Simulation summary

Mg₂AlNbO₆ (space group R3) (R3 ordering, 54% unlike pairs) was studied in PET-OMat-S (machine-learned potential), where its volume equals 10.6 Å³ per atom.
monoclinic cesium bisulfate was studied in SevenNet-0 (machine-learned potential), where its volume equals 17.5 Å³ per atom. As measured, CsHSO4 (P21/c) has a volume of 16.35 Å³/atom (diffraction).
B2 AlNi (space group Pm-3m) ((111) in-plane biaxial strain of +3%) was studied in EAM (force field) (remark: without LO-TO splitting), where its highest zone-center phonon equals 335 cm⁻¹.
SrAu5 (space group P6/mmm) was studied in DFT-PBE (remark: without LO-TO splitting), where its highest zone-center phonon equals 166 cm⁻¹.
Within PBEsol+U, Ba₃Ti₂SnO₉ (space group Cmmm) (external pressure of 10 GPa) is found to have a calculated band gap of 2.66 eV.
HZO (space group P-4m2) (under uniaxial strain of +1.6% in the [001] direction) was studied in DFT-PBE, where its lattice constant a equals 3.600 Å, its lattice constant c equals 5.339 Å, its density equals 8.008 g/cm³, its mean distance to the nearest neighbour equals 2.066 Å, its shortest distance from Hf to its first shell of neighbours equals 2.060 Å and its longest distance from Hf to its first shell of neighbours equals 2.060 Å.
In2NP (space group P3m1) (+0.75% shear strain between [11-20] and [0001]) was studied in DFT-PBEsol, where its mean distance to the nearest neighbour equals 2.266 Å, its shortest distance from In to its first shell of neighbours equals 2.164 Å and its longest distance from In to its first shell of neighbours equals 2.550 Å.
Within DFT-PBE, PtCu₃ (space group Pm-3m) (external pressure of 5 GPa) is found to have a lattice constant a of 3.695 Å, a density of 12.70 g/cm³, a mean distance to the nearest neighbour of 2.613 Å, a shortest distance from Pt to its first shell of neighbours of 2.613 Å, a longest distance from Pt to its first shell of neighbours of 2.613 Å and a change in volume of -2.747 %. Experimentally, PtCu3 (ordered Cu3Au type, Pm-3m) at ambient pressure has a = 3.682 Å.
Within rSCAN, selenium (space group Pmc2₁) (external pressure of 4 GPa) (remark: doubtful) is found to have a mean Fermi velocity of 12.97 10⁵ m/s.
Within revTPSS, calcium digermanide (space group I4/mmm) is found to have a density of states within about 0.2 eV of the Fermi level of 0.426 states/eV per atom, a mean Fermi velocity of 8.680 10⁵ m/s and an energy relative to the R-3m structure of 138.7 meV/atom.
CdPbSe₂ (space group P3m1) was studied in DFT-PBEsol (remark: without LO-TO splitting), where its highest zone-center phonon equals 179 cm⁻¹.
Within DFT-PBEsol, LuCuNI (space group P3m1) is found to have a formation energy of -0.92 eV per atom.
Within DFT (LDA), SnZnSeTe (space group R3m) is found to have an electron effective mass of 0.32 electron masses.
Within DFT-PBE, NbTiN₂ (space group C2) is found to have a density of states within about 0.4 eV of the Fermi level of 0.431 states/eV per atom.
Within MACE-MPA-0+D3(BJ) (machine-learned potential), Zr₃Si₃N₈ (space group P-6) is found to have a bulk modulus of 114 GPa.
Within GFN1-xTB (tight binding), Pb₂SeTe (space group Cm) is found to have a volume of 28.0 Å³ per atom.